DFT results

Q: What does r2SCAN+SOC give for YSc5WO12 (P1) ((001) biaxial strain, ε = -2%)?
A: The calculated direct band gap is 3.591 eV.

Task: estimate the ωB97X result for Li2O (P42/mnm).
Answer: calculated direct band gap 10.03 eV

Task: estimate the MACE-MPA-0 (machine-learned potential) result for Ta3Pd (Pm-3n).
Answer: K0 213 GPa

Task: estimate the r²SCAN result for scheelite-type SrMoO4.
Answer: V/N 15 Å3/atom
When it is measured, the volume is 14.55 Å³/atom (diffraction).

Task: estimate the GGA-PBEsol result for CsZnAs (C2/m) (remark: doubtful).
Answer: mean electronic dielectric constant ε∞ 7.574 and orientationally averaged refractive index in the long-wavelength limit 2.752

Q: What does RPA@r2SCAN give for Sr2Sc2O5 (C2/m)?
A: The ΔEf is -3.4 eV atom⁻¹.

Q: What does MACE-MPA-0 (machine-learned potential) give for A15 V3Au (Pm-3n) ((001) biaxial strain, ε = -2.4%) (remark: without LO-TO splitting)?
A: The maximum zone-center phonon frequency (no LO-TO splitting) is 233 1/cm.

Q: What does GGA-PBEsol give for TiAl5Mo3Ni3 (Cmm2)?
A: The ΔEf is -0.4 eV atom⁻¹.

Task: estimate the GGA-PBEsol result for Ba2SnBi (P4/mmm).
Answer: near-Fermi-level density of states (DOS, window half-width ≈ 0.4 eV) 0.538 states/eV per atom and max. Γ phonon freq. (computed cell) 121.6 1/cm

Q: What does GGA-PBEsol give for Cu2Co2PtNi (P4/mmm)?
A: The V/N is 12 Å3/atom.

Task: estimate the PET-OMat-S (machine-learned potential) result for YCu4Ga2 (I4/mmm).
Answer: lowest optical phonon frequency at Γ (imaginary shown as negative) 75.94 1/cm

Q: What does r²SCAN give for Sc3As2S (Immm) (under 15 GPa pressure)?
A: The near-Fermi-level density of states (DOS, window half-width ≈ 0.2 eV) is 0.251 states/eV per atom.

Q: What does HSE give for Mg2HgZn2Te5 (R3m) (under 2 GPa pressure)?
A: The unit cell dimension a is 4.425 Å, the unit-cell parameter c is 54.43 Å, the density is 5.495 g/cm³, the avg. NN distance rNN is 2.692 Å, the shortest center-to-vertex distance in the Hg coordination polyhedron is 2.770 Å and the distance from Hg to its farthest first-shell neighbor is 2.780 Å.

Task: estimate the r²SCAN result for TaV2Mn (Immm).
Answer: near-Fermi-level density of states (DOS, window half-width ≈ 0.2 eV) 0.652 states/eV per atom and Fermi velocity averaged over the Fermi surface 4.280 10⁵ m/s

Q: What does SevenNet-l3i5 (machine-learned potential) give for Ba4MgSe5 (R-3m)?
A: The lowest optical phonon frequency at Γ (imaginary shown as negative) is 33.03 1/cm.

Q: What does HSE give for IrNiPb4 (P4/mmm)?
A: The near-Fermi-level density of states (DOS, window half-width ≈ 0.2 eV) is 0.387 states/eV per atom, the Hill-averaged shear modulus GH is 21.79 GPa, the Young's modulus (Voigt–Reuss–Hill average) is 59.96 GPa, the single-crystal elastic constant C11 is 108.2 GPa, the single-crystal elastic constant C12 is 80.77 GPa and the single-crystal elastic constant C13 is 54.02 GPa.